DFT results

According to GW (G0W0@PBE), rhombohedral cesium cadmium trichloride (CsCdCl3) [R3m] (on the lattice of CsGeCl3) has a theoretical bandgap of 3.63 eV. Experimentally, unstrained CsCdCl3 (P63/mmc) has an optical gap of 4.75 eV (optical absorption).